Calculated properties

tetragonal yttrium nickel borocarbide (No. 139) was studied in PBEsol, where its V/N equals 11 A^3/atom.

Within PBE, 2H-SiGe (ε_biax = -1.6% in the (0001) plane) is found to have a calculated lowest direct band-gap energy E_dir of 0.640 eV.

Within r2SCAN, tetragonal ZnGa2SiO6 (No. 123) is found to have a density of states N(E) averaged over approximately EF ± 0.2 eV of 0.232 states/eV per atom.

Within PET-OMat-S (machine-learned potential), orthorhombic CoNiB (No. 46) is found to have a polycrystalline shear modulus in the Voigt-Reuss-Hill approximation of 104.7 GPa and an E_Hill of 276.5 GPa.

monoclinic ZrGe2SiO8 (No. 5) (ε_biax = +3% in the (001) plane) was studied in PBE, where its E_strain equals 2.506 meV per atom and its average in-plane normal stress (+ tensile, − compressive) equals 0.764 GPa.

Within PET-MAD-S 1.6+D3(BJ) (machine-learned potential), rhombohedral BiSbS3 (No. 160) is found to have a V/N of 25 A^3/atom.

Within PBEsol, orthorhombic lead zirconate titanate 50/50 (No. 25) (ε_biax = +1.6% in the (001) plane) is found to have a unit-cell parameter a of 4.076 Å, a length of lattice vector b of 8.068 Å, a lattice parameter c of 4.178 Å, a ρ of 7.850 g/cm^3, an average nearest-neighbor distance of 2.043 Å and a d_min(Pb–first shell) of 2.474 Å.

Within PBEsol, monoclinic ScGa2B3N6 (No. 8) is found to have a ρ of 4.695 g/cm^3, an average nearest-neighbor distance of 1.664 Å, a unit-cell parameter a of 10.64 Å, a length of lattice vector b of 2.909 Å, a lattice parameter c of 7.123 Å and a lattice angle β of the conventional cell of 105.1 deg.

Within r²SCAN+D3(BJ), trigonal magnesium germanium nitride (No. 156) is found to have a V/N of 12 A^3/atom.

monoclinic Pb3Ge7C2 (No. 8) was studied in PET-OMAD-S (machine-learned potential), where its polycrystalline shear modulus in the Voigt-Reuss-Hill approximation equals 9.41 GPa, its E_Hill equals 26.54 GPa, its VRH Poisson's ratio equals 0.410, its longitudinal sound velocity vl (polycrystalline) equals 2.946 km s⁻¹, its aggregate shear-wave velocity VS equals 1.150 km s⁻¹ and its Debye temperature ΘD from the average sound velocity equals 137.6 K.

Within r2SCAN, tetragonal strontium tin oxide (No. 140) is found to have a V/N of 13 A^3/atom. When SrSnO3 (Pnma) is measured, the volume is 13.07 Å³/atom (diffraction).

tetragonal Al4PAs2Sb (No. 121) was studied in PBE, where its bulk elastic modulus equals 65 GPa.

Within SCAN, orthorhombic europium dihydride (No. 62) (ε_biax = -1.5% in the (001) plane) is found to have a net magnetic moment μ of 2.3 μB per atom.

Within PBEsol, tetragonal silicon(IV) sulfide (No. 122) (-4.5% axial strain along [100] at fixed cross-section) (remark: without LO-TO splitting) is found to have a highest Γ-point phonon frequency of 552 cm-1. Measurements on unstrained SiS2 (bulk chain structure of edge-sharing tetrahedra, Ibam) find a highest zone-centre phonon of 630 cm⁻¹ (Raman).

Within PBE, tetragonal cerium(III) vanadate (No. 141) ((100) plane strained biaxially by +1.6%, remaining dimensions unchanged) is found to have an average nearest-neighbor distance of 1.855 Å, a d_min(Ce–first shell) of 2.413 Å and a longest Ce–neighbour distance in the first coordination sphere of 2.556 Å.

Within PET-OMat-S (machine-learned potential), orthorhombic Ge2SnS2Te (No. 44) is found to have a ΔHf of -0.2 eV atom⁻¹.

Within PBEsol, KNaNiF4 (I4mm) is found to have a maximum atom-resolved spin moment of 1.510 Bohr magnetons.

Within PBE, tetragonal KAlTi2O6 (No. 123) is found to have a V/N of 11 A^3/atom.

orthorhombic GeSb2Se2Te2 (No. 44) was studied in optB88-vdW, where its ΔHf equals -0.1 eV atom⁻¹.

monoclinic Sn4Ge3Si5 (No. 8) (ε_biax = +2% in the (010) plane) was studied in PET-OMAD-S (machine-learned potential), where its V/N equals 28 A^3/atom.

Within r2SCAN, tetragonal La2ScAlO6 (No. 123) (at 4.5 GPa) is found to have an electron effective mass m* of 0.57 m_0.

orthorhombic copper iron tin sulphide (No. 42) (uniaxial strain ε = +1.5% along [100]) was studied in r2SCAN, where its V/N equals 20 A^3/atom. Experiment gives unstrained Cu2FeSnS4 (P-42m) a volume of 19.84 Å³/atom (diffraction).

Within LDA, Cs2HgF4 (I4/mmm) (-1.5% biaxial strain in the (001) plane) is found to have a calculated lowest direct band-gap energy E_dir of 3.433 eV.

Within optB88-vdW, cubic CuAg (No. 221) (remark: without LO-TO splitting) is found to have a highest Γ-point phonon frequency of 188 cm-1.